{"formula": "K₂CsBr₃", "sg": "P3̄m1", "case": "S replacing Br (next to 6 K), 1 of 12 replaced", "xc": "DFT (r2SCAN)", "calculated max. energy gap near E_F [eV]": 2.993, "calculated E_gap (HOMO-LUMO) [eV]": 1.044}
{"formula": "ordered ZnS₀.₅Te₀.₅", "sg": "Cm", "case": "Sb replacing Te (site 2 of 3), 1 of 9 replaced", "xc": "hybrid DFT (HSE06)", "calculated max. energy gap near E_F [eV]": 0.617, "calculated E_gap (HOMO-LUMO) [eV]": 0.000, "measured": "undoped ZnS0.5Te0.5 (alloy): band gap 2.36 eV"}
{"formula": "AlB₂P₃", "sg": "Pmm2", "case": "Ga replacing Al, 1 of 8 replaced", "xc": "evGW0@PBEsol", "calculated max. energy gap near E_F [eV]": 1.080, "calculated E_gap (HOMO-LUMO) [eV]": 1.080}
{"formula": "MnRb₃H₅", "sg": "I4/mcm", "case": "neutral H vacancy (1-fold site), periodic cell with 36 atoms", "xc": "hybrid DFT (HSE06)", "remark": "not the ground state; doubtful: the run may have ended in a false, metastable or unconverged electronic or spin state", "calculated max. energy gap near E_F [eV]": 1.922, "calculated E_gap (HOMO-LUMO) [eV]": 1.325, "net spin magnetic moment per cell [μ_B]": 19}
{"formula": "chalcopyrite SnMgSb₂", "case": "Si replacing Sn, 1 of 10 replaced", "xc": "hybrid DFT (HSE06)", "calculated max. energy gap near E_F [eV]": 1.109, "calculated E_gap (HOMO-LUMO) [eV]": 1.109}
{"formula": "ordered ZnS₀.₂₅Se₀.₂₅Te₀.₅", "sg": "R3m", "case": "Hg replacing Zn (next to 3 S and 1 Te), 1 of 16 replaced", "xc": "HISS", "calculated max. energy gap near E_F [eV]": 1.557, "calculated E_gap (HOMO-LUMO) [eV]": 1.557}
{"formula": "ordered Sn₀.₁₂₅Ge₀.₇₅Si₀.₁₂₅", "sg": "Pm", "case": "As replacing Sn, 1 of 4 replaced", "xc": "hybrid DFT (HSE06)", "calculated max. energy gap near E_F [eV]": 0.368, "calculated E_gap (HOMO-LUMO) [eV]": 0.000}
{"formula": "alpha-MoO3", "sg": "Pnma", "case": "Fe substituting for Mo, 25% Fe", "xc": "HISS", "remark": "doubtful", "calculated max. energy gap near E_F [eV]": 1.371, "measured": "undoped MoO3 (Pnma): optical gap 3.05 eV (approximate)"}
{"formula": "BaCaZnS3", "sg": "Cmcm", "case": "neutral Ca vacancy, 36-atom cell", "xc": "DFT (r2SCAN)", "remark": "doubtful: the moment doesn't fit the electron count, so bands are partly filled on this k-mesh", "calculated max. energy gap near E_F [eV]": 2.495, "calculated E_gap (HOMO-LUMO) [eV]": 0.000}
{"formula": "LaNbO4", "sg": "P21", "case": "neutral La vacancy, 24-atom cell", "xc": "SCAN", "remark": "doubtful", "calculated max. energy gap near E_F [eV]": 1.848, "measured": "undoped LaNbO4 (monoclinic fergusonite, C2/c): band gap 4.35 eV (powder, UV-vis diffuse reflectance)"}
{"formula": "Al₂GaAsSb₂", "sg": "I4̄m2", "case": "Si replacing Ga, 1 of 5 replaced", "xc": "hybrid DFT (HSE06)", "calculated max. energy gap near E_F [eV]": 0.965, "calculated E_gap (HOMO-LUMO) [eV]": 0.000}
{"formula": "Cd₃Mg₃S₄Te₂", "sg": "Pm", "xc": "HISS", "calculated max. energy gap near E_F [eV]": 2.167, "calculated E_gap (HOMO-LUMO) [eV]": 2.167}
{"formula": "Hf2TiGeO8", "sg": "Pmmm", "case": "Zr substituting for Ti, 1 in 4", "xc": "DFT (PBEsol)", "calculated max. energy gap near E_F [eV]": 1.733, "calculated E_gap (HOMO-LUMO) [eV]": 1.733}
{"formula": "AuCs₂Br₇", "sg": "I4/mmm", "xc": "DFT (LDA)", "calculated max. energy gap near E_F [eV]": 1.031, "calculated E_gap (HOMO-LUMO) [eV]": 1.031}
{"formula": "AuAgK₄P₂", "sg": "C2/m", "case": "neutral antisite P on the Ag sublattice, periodic cell with 32 atoms", "xc": "DFT (PBEsol)", "calculated max. energy gap near E_F [eV]": 0.741, "calculated E_gap (HOMO-LUMO) [eV]": 0.741}
{"formula": "TlK₂RbCl₄", "sg": "P2/m", "case": "S replacing Cl (next to 3 K, 1 Rb and 2 Tl), 1 of 16 replaced", "xc": "hybrid DFT (HSE06)", "calculated max. energy gap near E_F [eV]": 3.144, "calculated E_gap (HOMO-LUMO) [eV]": 1.155, "net spin magnetic moment per cell [μ_B]": 1, "largest single-site spin moment (m_max) [μ_B]": 0.596}